Computed values

When GdPt3Si (space group P4mm) is calculated with PBE, the formation energy is -1.07 eV atom⁻¹.

We ran r2SCAN on MgTiRh6B (space group F-43m) and found that its formation energy is -0.56 eV atom⁻¹.

When Na2Nb3B10 (space group P6/mmm) is calculated with PBE, the formation energy is -0.45 eV atom⁻¹.

When FeVO(PO4) (space group C2/c) is calculated with PBE+U, the formation energy is -2.35 eV atom⁻¹.

When Rb2Si3Cl14 (space group P-42m) is calculated with r2SCAN+rVV10, the formation energy is -1.60 eV atom⁻¹.

We ran PBE on BaO (space group P63/mmc) and found that its formation energy is -2.45 eV atom⁻¹. In experiments on BaO (Fm-3m), the formation enthalpy is -133.4 kcal/mol (heat of oxidation per mole of metal).

When PbHfO3 (space group Pna21) is calculated with PBE, the formation energy is -2.50 eV atom⁻¹.

We ran HSE06 on Sr2MgO2Cl2 (space group I4/mmm) and found that its formation energy is -2.72 eV atom⁻¹.

When PtAl2Te4 (space group I4/m) is calculated with r2SCAN, the formation energy is -0.45 eV atom⁻¹.

We ran r2SCAN+rVV10 on RbHgClF2 (space group C2/m) and found that its formation energy is -1.91 eV atom⁻¹.

We ran r2SCAN on NaSbF6 (space group Fm-3m) and found that its formation energy is -2.72 eV atom⁻¹. Experimentally, NaSbF6 (Fm-3m) has a formation enthalpy of -2060 kJ/mol (298 K).

We ran r2SCAN+rVV10 on NiTa2Se4 (space group P3m1) and found that its formation energy is -0.74 eV atom⁻¹.

We ran r2SCAN+rVV10 on SrBi3 (space group Pm-3m) and found that its formation energy is -0.51 eV atom⁻¹.

We ran r2SCAN on elpasolite Cs2NaLaCl6 (space group Fm-3m) and found that its formation energy is -2.47 eV atom⁻¹. Experimentally, Cs2NaLaCl6 (Fm-3m) has a formation enthalpy of -2391 kJ/mol (ideal cryolite (elpasolite), cubic, single crystal, 298 K, solution calorimetry with thermochemical cycle).

When CaICl (space group P-3m1) is calculated with r2SCAN, the formation energy is -2.27 eV atom⁻¹.

We ran r2SCAN on SrLu2TiO6 (space group P21) and found that its formation energy is -3.58 eV atom⁻¹.

When SrLa3Bi3Te (space group P4/mmm) is calculated with r2SCAN, the formation energy is -1.48 eV atom⁻¹.

We ran r2SCAN+rVV10 on AlSeI (space group Pmn21) and found that its formation energy is -0.89 eV atom⁻¹.

When C3H2N2Cl12 (space group C2) is calculated with r2SCAN+D4, the formation energy is -0.20 eV atom⁻¹.

When Sr2Fe2O5 (space group P4/mmm) is calculated with r2SCAN+U, the formation energy is -2.38 eV atom⁻¹. In experiments on Sr2Fe2O5 (Ima2), the formation enthalpy is -509.6 kcal/mol (298 K).

When K4NdPt4 (space group I4/m) is calculated with r2SCAN, the formation energy is -0.22 eV atom⁻¹.

When Sr2ZnSb2 (space group Ibam) is calculated with r2SCAN+rVV10, the formation energy is -1.02 eV atom⁻¹.

When NiHPO4·3H2O (space group P1) is calculated with r2SCAN+U+rVV10, the formation energy is -1.42 eV atom⁻¹.

We ran r2SCAN+rVV10 on Ca2BN2(N3) (space group C2/m) and found that its formation energy is -0.89 eV atom⁻¹.

When Na3MoCl6 (space group P-31c) is calculated with r2SCAN+U, the formation energy is -1.78 eV atom⁻¹.

When CsMn2AsPo (space group I4mm) is calculated with r2SCAN, the formation energy is -0.69 eV atom⁻¹.

When CuNbS3 (space group P21/m) is calculated with r2SCAN+rVV10, the formation energy is -0.84 eV atom⁻¹.

When Fe5Pd3B (space group Pm) is calculated with r2SCAN, the formation energy is 0.05 eV atom⁻¹.

When Li2CuTaSe4 (space group P-42m) is calculated with HSE06, the formation energy is -1.00 eV atom⁻¹.

When CrVSCl3 (space group C2/c) is calculated with r2SCAN+U+rVV10, the formation energy is -1.24 eV atom⁻¹.

When Na4NiO4 (space group P-1) is calculated with r2SCAN, the formation energy is -1.34 eV atom⁻¹.

We ran r2SCAN+U on MnP2O6 (space group C2/c) and found that its formation energy is -2.43 eV atom⁻¹.